formula  symmetry  system  method  remark  result  experimental value
NaSbCrO4  #95  -  PBE+U  -  largest local spin magnetic moment μ_spin 3.720 Bohr magnetons  -
sulvanite NbCu3S4  -  uniaxial strain ∥ [001]: +2%, transverse dimensions constant  LDA  -  direction-averaged hole mass mh (harmonic mean) 0.745 m_e; strain energy 2.600 meV atom⁻¹; uniaxial stress (tension positive) 2.112 GPa  -
Mg2CaLi  #123  +1.2% isotropic strain within the (001) plane  MACE-MPA-0 (machine-learned potential)  -  volume per atom 26.0 A^3/atom  -
ordered NbAs0.25P0.75  #5  -  BLYP  doubtful  mean density of states in a window of roughly ±0.2 eV centred on EF 0.142 states/eV per atom  -
Na3As  #225  uniaxial [110] strain of -1.5%  optB88-vdW  -  volume per atom 22.4 A^3/atom  unstrained Na3As (P63/mmc): volume = 25.17 Å³/atom (diffraction)
W2TaSiGe5  #8  -  PET-MAD-S 1.6 (machine-learned potential)  without LO-TO splitting  maximum zone-center phonon frequency (no LO-TO splitting) 312 cm^-1  -
ordered Ba0.5Ca0.5ReH9  #164  uniaxial [0001] strain of +1.2%  PBE  -  electron effective mass m* 1.56 m_e  -
wurtzite CdTe  P63mc  started as wurtzite  r2SCAN  -  formation energy from the elements -0.56 eV atom⁻¹  CdTe (F-43m): formation enthalpy = -24.1 kcal/mol
Cu2PtMn3Sb3  #156  -  PBEsol  -  formation energy from the elements 0.00 eV atom⁻¹  -
ScYBi2O6  #156  -  r2SCAN  -  volume per atom 13.9 A^3/atom  -
AlMgSe2I  #10  shear strain of +5.4% between the [001] and [010] directions  TPSS  -  strain energy 2.690 meV atom⁻¹; shear stress 0.581 GPa  -
NbTaC  #156  -  r2SCAN  -  formation energy from the elements -0.68 eV atom⁻¹  -
TiSnPb2O6  #123  -  PBEsol  -  computed minimum direct band gap 1.989 eV  -
Mo2InAgO8  #82  under an applied pressure of 20 GPa  PBE  -  volume per atom 10.9 A^3/atom  -
LaF3  #62  uniaxial [100] strain of -0.5%  PET-OMat-S (machine-learned potential)  -  lowest optical phonon frequency at Γ (imaginary shown as negative) 76.86 cm^-1  -
Ni3Pt3CoFe  #115  -  LDA  -  volume per atom 12.2 A^3/atom  -
Ga2NP  #156  +3% isotropic strain within the (0001) plane  revPBE  -  computed band gap 0.00 eV  -
NbSnTiS6  #8  -  PBE+D3(BJ)  -  ρ_calc 4.205 g cm⁻³; mean NN distance 2.451 Å; unit-cell edge length a 18.47 Å; unit-cell parameter b 3.452 Å; c 5.598 Å; lattice parameter β (conventional cell) 90.32 deg  -
TiO2  #62  -1.5% isotropic strain within the (001) plane  PBE  -  longest Ti bond length in the first coordination shell 2.009 Å; out-of-plane strain ε⊥ for the (001) orientation 1.813 %  -
TiLi2F6  #136  uniaxial [100] strain of -1.5%  PBE  -  strain energy 0.467 meV atom⁻¹; uniaxial stress (tension positive) -0.908 GPa  -
Be  #194  -0.8% isotropic strain within the (0001) plane  PET-OMAD-S (machine-learned potential)  -  lowest optical phonon frequency at Γ (imaginary shown as negative) 469.5 cm^-1  -
Mg3PSb  #156  -  PET-MAD-S 1.6+D3(BJ) (machine-learned potential)  -  incompressibility 53 GPa  -
zinc blende AlAs  -  under biaxial strain of -3% in the (001) plane, other dimensions fixed  r2SCAN  -  mean NN distance 2.409 Å; shortest center-to-vertex distance in the Al coordination polyhedron 2.409 Å; longest Al bond length in the first coordination shell 2.409 Å  -
Gd12Co4GaAl  Immm  -  PBE+U  -  magnetization M 4.88 Bohr magnetons per atom  -
SiO2  #64  -  rigid-ion Morse (force field)  -  volume per atom 17.6 A^3/atom  SiO2 (P3121): volume = 12.62 Å³/atom (diffraction)
Al3P2As  #8  -  optB86b-vdW  doubtful: it includes the strain energy of another functional's geometry  formation energy from the elements -0.60 eV atom⁻¹  -
CuAu-ordered GaInP2  P-4m2  +2.4% biaxial strain in the (001) plane  PBEsol  without LO-TO splitting  maximum zone-center phonon frequency (no LO-TO splitting) 323 cm^-1  unstrained GaInP2 (alloy, F-43m): highest zone-centre phonon = 372 cm⁻¹ (infrared transmission)
SnAu3  #187  under an applied pressure of 10 GPa  LDA  -  volume per atom 17.4 A^3/atom  -
SnSiO4  R-3m  -  SevenNet-l3i5 (machine-learned potential)  -  volume per atom 22.8 A^3/atom  -
8H-ZnS  P63mc  -  LDA  -  computed band gap 2.39 eV  band gap = 3.83 eV (8H)
Al2Ga  #139  under an applied pressure of 7.5 GPa  WC  -  computed band gap 0.00 eV  -
ScBP2  #164  uniaxial [0001] strain of -0.75%  LDA  -  mean density of states in a window of roughly ±0.2 eV centred on EF 0.464 states/eV per atom  -